Simulation summary

Compound, Space group, System, Theory, Remark, Result, experiment
SnPbMgSe₃(112̄0) slab, P3m1, 6.2 Å thick film, PBEsol, -, ionization potential (IP) 4.47 eV, -
In₂Au₃Pd₂(1 0 0) slab, C2/m, 8.6 Å thick film, vdW-DF3-opt2, -, workfunction 4.88 eV, -
YScAgCu, P4mm, "(110) surface, 9.5 Å film", r2SCAN+SOC, -, density of electronic states g(E) within roughly 0.2 eV on either side of the Fermi level 0.819 states/eV per atom, -
Bi₄Sc₂Ba₃(1 1 0) slab, C2/m, 13.8 Å thick film, HSEsol, "doubtful: the k-mesh, or the interpolation on it, may be too coarse", theoretical band-gap energy 0.91 eV, -
SnMnNa₂Se₄, P4̄, "neutral vacancy on the Na sublattice (V(Na)) (site 1 of 2), 32-site supercell", PBEsol, -, total spin moment ms of the cell 1 μB; maximum spin magnetic moment on a single atom 4.145 μB, -
Pd₈BaP₂, C2/m, -, PBEsol, -, bulk elastic modulus 145 GPa, -
L12 Pd₃Y(1 1 1) slab, Pm3̄m, 11.7 Å thick film, r2SCAN+SOC, -, workfunction 4.07 eV, -
GdP5, P21/m, "La substituting for Gd, 1 in 6", PBEsol, doubtful, total spin moment ms of the cell 34.73 μB; maximum spin magnetic moment on a single atom 6.961 μB, -
Al₃IrHf₂, R3̄m, "neutral vacancy on the Ir sublattice (V(Ir)), relative to the pure elements, supercell of 24 atoms", optB88-vdW, doubtful: it includes the strain energy of another functional's geometry, ΔEf 3.25 eV, -
PbCaBa(1 0 1) slab, P4/nmm, 8.9 Å thick film, rev-vdW-DF2, -, electron affinity (EA) 3.59 eV, -
Al₄N₂PAs, R3m, -, revTPSS, -, density of electronic states g(E) within roughly 0.4 eV on either side of the Fermi level 0.100 states/eV per atom, -
CoPtSi, F-43m, "(110) surface, 3.9 Å film", PBEsol, -, surface energy per unit area 2.16 J m⁻², -
Tl₃SCl, C2/m, "neutral interstitial Tl (Tlᵢ), relative to the pure elements, supercell of 30 atoms", LDA, doubtful: it includes the strain energy of another functional's geometry, ΔEf 0.44 eV, -
PbAl₂Br₆, R3, -, rev-vdW-DF2, -, average electron effective mass 1.67 mₑ, -
Co₃Si, P6₃/mmc, "Li-for-Co substitution (Li(Co)), site fraction 1/18", r2SCAN, -, substitutional energy 0.20 eV, -
Fe₇Mn(0 1 0) slab, Cmmm, 5.9 Å thick film, r2SCAN, doubtful: the cell isn't fully relaxed, workfunction 4.81 eV, -
Ir2NiO6, P42/mnm, "(101) surface, 8.0 Å film", PBEsol, -, magnetization M 0.06 μB/atom, -
Sc3Cu2Al, P4/mmm, "neutral Al-on-Cu antisite, 24-atom cell", r2SCAN, -, average outward displacement of the defect's nearest neighbors 0.058 Å; maximum atomic displacement in the host lattice 0.234 Å, -
BaRhPtIn2, P4/nmm, "(100) surface, 7.0 Å film", r2SCAN, -, theoretical band-gap energy 0.00 eV, -
Ga₄ZnCu₃Ca₂, P4̄m2, "neutral vacancy on the Ga sublattice (V(Ga)) (site 1 of 3), 30-site supercell", BEEF-vdW, -, density of electronic states g(E) within roughly 0.4 eV on either side of the Fermi level 0.439 states/eV per atom, -
Ru₆NbTa₂Ti₃, I4mm, "neutral vacancy on the Ti sublattice (V(Ti)) (site 3 of 3), relative to the pure elements, supercell of 24 atoms", r2SCAN, -, ΔEf 1.91 eV, -
PdCl₂, -, "neutral vacancy on the Pd sublattice (V(Pd)) in a sheet, 36-site supercell", HSE06, -, vertical distance between the top and bottom atoms 3.361 Å; average outward displacement of the defect's nearest neighbors 0.220 Å; maximum atomic displacement in the host lattice 1.109 Å, -
MoTa₂O₆, P4₂/mnm, -, vdW-DF-cx, doubtful: it includes the strain energy of another functional's geometry, E_form -2.59 eV per atom, -
KYGeS4, P21, "neutral S vacancy (site 1 of 4), 28-atom cell", TPSSh, -, theoretical largest energy gap near the Fermi level 2.836 eV; theoretical energy of the lowest unoccupied state relative to the highest occupied state 2.836 eV, undoped KYGeS4 (P21): band gap = 3.15 eV